DFT results

Bi$_8$In$_3$Nb$_4$BO$_{28}$ (P2/m), nonmagnetic calculation by hybrid DFT (HSE06) => calculated least direct gap 3.17 eV, density 7.97 g/cm³
Cd2Sn2SbP3 (C2) by hybrid DFT (HSE06) => calculated least direct gap 0.77 eV, calculated band gap with spin-orbit coupling 0.71 eV, density 5.10 g/cm³, energy above competing phases 28 meV/atom
Zr3WN6 (Cmc21) by hybrid DFT (HSE06) => calculated least direct gap 2.90 eV
PbDyCuSe$_3$ (Pnma) by hybrid DFT (HSE06) (remark: 4f levels left out) => calculated least direct gap 2.14 eV
Rb4SnO4 (P-1) by hybrid DFT (HSE06) => calculated least direct gap 3.83 eV, calculated band gap with spin-orbit coupling 3.76 eV, density 4.22 g/cm³, energy above competing phases -86 meV/atom
CdGeP$_2$ chalcopyrite by r²SCANh => calculated least direct gap 1.79 eV, density 4.60 g/cm³, energy above competing phases -19 meV/atom; vs experiment: band gap 1.8 eV, density 4.66 g/cm³ (298 K, X-ray)
Sr$_2$GaTaO$_6$ (I4/m) by hybrid DFT (HSE06) => calculated least direct gap 5.72 eV
2H-SiC (P63mc), no spin by DFT (r2SCAN) => calculated least direct gap 4.48 eV; vs experiment: SiC (3C, F-43m): smallest direct gap 6.0 eV (298 K)
β-NaFeO2-type LiGaS$_2$ by hybrid DFT (HSE06) => calculated least direct gap 4.30 eV; vs experiment: band gap 4.15 eV (orthorhombic Pna21, single crystal, optical absorption)
Sr$_3$N$_2$ (Ia-3) by hybrid DFT (HSE06) => calculated least direct gap 1.22 eV, calculated band gap with spin-orbit coupling 1.19 eV
Ge2Se3 (P21/c) by r²SCAN+rVV10 => calculated least direct gap 0.87 eV
Bi2OSe2 (P4/nmm) by HSE06+D3 => calculated least direct gap 1.02 eV, calculated band gap with spin-orbit coupling 0.38 eV, density 8.60 g/cm³, energy above competing phases 37 meV/atom
K2NiF4-type Ca2GeO4 (I4/mmm) by hybrid DFT (HSE06) => calculated least direct gap 5.70 eV
LaSeS5 (P1) by hybrid DFT (HSE06) => calculated least direct gap 1.36 eV, calculated band gap with spin-orbit coupling 1.18 eV
Cd2SeS (P-4m2) by hybrid DFT (HSE06) => calculated least direct gap 1.76 eV
ZrS2 (P-3m1) by HSE06+D3 => calculated least direct gap 2.21 eV, calculated band gap with spin-orbit coupling 1.37 eV, density 4.02 g/cm³, energy above competing phases -47 meV/atom; vs experiment: band gap 1.68 eV (n-type), density 3.87 g/cm³ (C6 (CdI2 type), 298 K)